Simulation summary

1. hexagonal chromium disilicide: LAK calculated smallest direct gap 0.968 eV; vs experiment: smallest direct gap = 0.67 eV (optical absorption)
2. Hf3TiC2S2 (space group P-3m1), P-3m1 order with 5% unlike pairs: TASK calculated band gap 0.00 eV
3. tetragonal HfO6SrTi2 (space group P4/mmm, No. 123): r2SCAN lattice constant a 3.879 Å, lattice constant c 7.650 Å, density 6.604 g/cm³, mean distance to the nearest neighbour 2.062 Å, shortest distance from Sr to its first shell of neighbours 2.743 Å, longest distance from Sr to its first shell of neighbours 2.907 Å
4. orthorhombic AgCdTi4 (space group Pmmn, No. 59): r2SCAN elastic Debye temperature 328.1 K
5. triclinic CuInMg2Se4 (space group P1, No. 1), ordering with P1 symmetry, 50% of pairs unlike: PBEsol volume 25.1 Å³/atom
6. orthorhombic B4N3P (space group Amm2, No. 38): HSE06 calculated band gap 1.45 eV
7. monoclinic Ba4I2PbSe (space group P2/m, No. 10), under biaxial strain of -1.5% in the (001) plane: WC energy relative to the unstrained cell 2.081 meV/atom, mean in-plane stress, positive in tension -0.497 GPa
8. trigonal AuPt2Te6 (space group P-31m, No. 162): HSE06 volume 25.3 Å³/atom
9. La2Sc2HfZrPt4 (space group C222), +6.75% shear strain between [100] and [001]: MGGAC density of states within about 0.2 eV of the Fermi level 0.914 states/eV per atom
10. monoclinic AsS3Sb3Te3 (space group Pm, No. 6): r2SCAN+D3(BJ) volume 28.1 Å³/atom
11. rhombohedral CsHoSe2 (space group R-3m, No. 166): AM05+U (remark: doubtful: the run may have ended in a false, metastable or unconverged electronic or spin state) largest spin moment on one atom 3.647 μB
12. orthorhombic GeIr (space group Pnma, No. 62): vdW-DF2 elastic Debye temperature 262.6 K; vs experiment: Debye temperature = 158 K (orthorhombic MnP-type, ceramic, calorimetric, low-temperature specific heat fit below 6 K)
13. B-Ta2O5 (space group C2/c), -1% biaxial strain in the (100) plane: BEEF-vdW hole mass (harmonic mean over directions) 3.999 m_e
14. SnTeS4 (space group P-1), P-1 order with 58% unlike pairs: rev-vdW-DF2 energy relative to the C2/m order -4.799 meV/atom
15. BiWN3 (space group R3c): HSE06 volume 13.1 Å³/atom
16. orthorhombic Bi2SnSr2 (space group Immm, No. 71): PBEsol volume 33.6 Å³/atom
17. monoclinic nickelous chloride (NiCl2) (space group P21/c, No. 14), in the PdCl2 lattice: optPBE-vdW bulk modulus 13 GPa; vs experiment: unstrained NiCl2 (R-3m): bulk modulus = 25.3 GPa
18. ScFeBC (space group P4/nmm): MS2 density of states within about 0.2 eV of the Fermi level 0.351 states/eV per atom, spin polarisation near the Fermi level -32.61 %, largest spin moment on one atom 1.804 μB
19. orthorhombic AuRbTe2Zn (space group Cmme, No. 67), under biaxial strain of +2.4% in the (010) plane: r2SCAN energy relative to the unstrained cell 3.541 meV/atom, mean in-plane stress, positive in tension 0.727 GPa
20. cubic Co2CuSn (space group Fm-3m, No. 225): r2SCAN+rVV10 formation energy 0.19 eV/atom
21. CoRhAs2 (space group P21/m): PET-OMat-S (machine-learned potential) (remark: without LO-TO splitting) highest zone-center phonon frequency 274 cm-1
22. Cr3Si-type AlMo3, ε = +2% along [111], all other strain components zero: MACE-MPA-0 (machine-learned potential) energy relative to the unstrained cell 6.490 meV/atom, uniaxial stress, positive in tension 6.570 GPa
23. orthorhombic ordered Ta0.5Nb0.5As (space group Imm2, No. 44), under biaxial strain of +2.4% in the (001) plane: PBEsol volume 17.5 Å³/atom
24. trigonal As3B2Ga2Sb (space group P3m1, No. 156): PET-OMat-S (machine-learned potential) (remark: without LO-TO splitting) highest zone-center phonon frequency 606 cm-1